DFT results

According to DFT-LDA, ordered In0.5Al0.5Au (space group No. 123) has a volume per atom of 17.7 Å³ per atom.
At the GGA-PBEsol level, TiSiO4 (space group No. 216) (+1.5% biaxial strain parallel to (001)) shows a lowest optical phonon frequency at Γ (imaginary shown as negative) of 49.58 cm^-1.
According to r2SCAN meta-GGA, Sr2Au2GeSi (space group No. 99) (constrained to the Sr2Rh2GeSi lattice) has a density of states within about 0.2 eV of the Fermi energy of 0.414 states/eV per atom, an intraband plasma frequency ωp (isotropic average) of 3.405 eV, a basal-plane Drude plasma energy ħω_p of 3.727 eV, an intraband plasma energy for polarisation parallel to the c axis of 2.646 eV, a ρ × λ (directional average) of 22.62 10⁻¹⁶ Ω m² and a resistivity–mean free path product in the basal plane of 18.22 10⁻¹⁶ Ω m².
According to TM, Heusler NbRu2Ga (space group No. 225) has a density of states within about 0.2 eV of the Fermi energy of 0.063 states/eV per atom.
According to vdW-DF3-opt2, KAlS2 (space group No. 5) (remark: doubtful) has a direction-averaged hole mass mh (harmonic mean) of 2.319 m₀.
According to rVV10, TiWS2Te2 (space group P-6m2) (+1% uniaxial strain along [11-20]) (remark: doubtful: the cells may be in different spin or electronic states, so their differences needn't come from the stated change) has a net spin moment of 0.02 μ_B/atom.
According to HISS, rock-salt GaN (space group Fm-3m) has a volume per atom of 9.1 Å³ per atom. Measurements on GaN (P63mc) find a volume of 11.52 Å³/atom (diffraction).
At the GGA-PBEsol level, ordered Mg0.25Cd0.75Se (space group No. 160) shows a lowest optical phonon frequency at Γ (imaginary shown as negative) of 27.56 cm^-1, an average lattice thermal conductivity at 300 K of 5.728 W/m-K, a phonon thermal conductivity perpendicular to the c-axis at 300 K of 6.389 W/m-K and an isotopically pure lattice thermal conductivity κ_pure at 300 K, averaged over x, y and z of 5.865 W/m-K.
According to r2SCAN meta-GGA, Mn5Si (space group R32) (remark: doubtful) has an incompressibility of 103 GPa.
According to SevenNet-0+D3(BJ) (machine-learned potential), α-BaHfP2O8 has a formation energy per atom of -2.97 eV/atom.
At the HSE06 hybrid DFT level, Li2GaAlSe4 (space group No. 121) shows a volume per atom of 23.0 Å³ per atom.
According to GGA-PBEsol, AgInTe2 (space group No. 121) (+0.5% biaxial strain parallel to (110)) has a theoretical band gap Eg of 1.01 eV. When unstrained AgInTe2 (I-42d) is measured, the band gap is 1.0 eV (bulk).
At the HSE06 hybrid DFT level, HfTi2Ag3 (space group P4/mmm) (remark: without LO-TO splitting) shows a top zone-centre optical mode of 204 cm^-1.
According to r2SCAN meta-GGA, HP-Bi2O3 (-1.6% biaxial strain parallel to (0001)) has a strain along the (0001) plane normal of 0.321 %.
At the r2SCAN+SOC level, Au2Sn (space group Cmc21) shows a density of states within about 0.2 eV of the Fermi energy of 0.349 states/eV per atom.
At the PET-MAD-S 1.6 (machine-learned potential) level, RbClF (space group No. 139) shows a G_VRH of 7.08 GPa, a Young's modulus E in the Hill approximation of 19.29 GPa, an elastic stiffness coefficient c11 of 36.91 GPa, an elastic stiffness coefficient c12 of 19.34 GPa, an elastic stiffness coefficient c13 of 10.11 GPa and an elastic stiffness coefficient c33 of 59.58 GPa.
According to MACE-MPA-0 (machine-learned potential), Zr2Au2GaAl (space group No. 187) has a formation energy per atom of -0.61 eV/atom.
According to PET-OMat-S (machine-learned potential), La5YAu4In2 (space group No. 107) has a lowest optical phonon frequency at Γ (imaginary shown as negative) of 26.56 cm^-1.
According to HSE06 hybrid DFT, TbSBr (space group No. 59) (remark: not the ground state; doubtful) has a theoretical band gap Eg of 3.65 eV.
At the PET-OMat-S (machine-learned potential) level, MoFe8 (space group No. 139) shows an elastic stiffness coefficient c44 of 102.0 GPa, a VRH Poisson's ratio of 0.298, a longitudinal sound velocity vl (polycrystalline) of 5.764 km/s, a speed of sound (shear waves, polycrystal) of 3.093 km/s and an elastic Debye temperature θD of 449.8 K.
According to vdW-DF2, AlB2N3 (space group No. 156) has a volume per atom of 7.7 Å³ per atom.
According to r2SCAN+SOC, VFe3 (space group No. 221) (remark: doubtful) has a net spin moment of 1.19 μ_B/atom.
At the PET-OMAD-S (machine-learned potential) level, Ag3BiS4 (space group No. 121) shows an incompressibility of 60 GPa.
According to r2SCAN meta-GGA, CaYPd4In2 (space group No. 187) has a volume per atom of 20.4 Å³ per atom.